{"formula": "Ba3NSn", "sg": "P21/c", "xc": "r2SCANh", "calculated least direct gap [eV]": 0.66, "density [g/cm³]": 5.35, "energy above competing phases [meV/atom]": 45}
{"formula": "Ba5In4S7Te4", "sg": "Imm2", "xc": "HSE06", "calculated least direct gap [eV]": 2.04, "experiment": "band gap = 2.13 eV (optical absorption edge)"}
{"formula": "CuCd2(PO4)2", "sg": "P-1", "xc": "r2SCAN+U", "calculated least direct gap [eV]": 2.46}
{"formula": "CrSbO4 (chromium antimonate)", "sg": "Cmmm", "xc": "r2SCAN+U", "calculated least direct gap [eV]": 1.71}
{"formula": "Mn3Nd2S12Sb4", "sg": "P-1", "xc": "HSE06", "remark": "4f levels left out", "calculated least direct gap [eV]": 2.03}
{"formula": "BaBi2O6", "sg": "P-31m", "xc": "r2SCAN", "calculated least direct gap [eV]": 2.00, "calculated band gap with spin-orbit coupling [eV]": 1.95, "experiment": "band gap = 2.6 eV (powder, 295 K, diffuse reflectance), optical gap = 2.6 eV (diffuse reflectance)"}
{"formula": "NeP2", "sg": "P-3m1", "xc": "HSE06", "calculated least direct gap [eV]": 2.89}
{"formula": "CuGaO6Te", "sg": "P42nm", "xc": "r2SCAN+U", "calculated least direct gap [eV]": 1.03}
{"formula": "2H-CdI2", "sg": "P-3m1", "xc": "HSE06", "calculated least direct gap [eV]": 3.65, "experiment": "CdI2 (P63mc): smallest direct gap = 3.8 eV (at an unstated temperature, by optical reflectivity, on a single crystal)"}
{"formula": "Ag2InGaSe4", "sg": "I-4", "xc": "HSE06", "calculated least direct gap [eV]": 1.16, "experiment": "AgGa0.5In0.5Se2 (alloy, I-42d): band gap = 1.4 eV (optical transmission edge)"}
{"formula": "ordered Sb2Te1.5Se1.5", "sg": "R3m", "xc": "HSE06", "calculated least direct gap [eV]": 0.38}
{"formula": "AlSiTe", "sg": "R-3m", "xc": "HSE06", "calculated least direct gap [eV]": 1.93}
{"formula": "thenardite-type silver(I) sulfate", "xc": "r2SCAN+rVV10", "calculated least direct gap [eV]": 1.90}
{"formula": "Ca2HoO6Ta", "sg": "P21/c", "xc": "HSE06", "remark": "4f levels left out", "calculated least direct gap [eV]": 5.73, "calculated band gap with spin-orbit coupling [eV]": 5.62}
{"formula": "Li2Ba2ThS5", "sg": "C2/m", "xc": "HSE06", "calculated least direct gap [eV]": 2.93}
{"formula": "NaCuSe2", "sg": "P21/c", "xc": "HSE06", "calculated least direct gap [eV]": 1.30}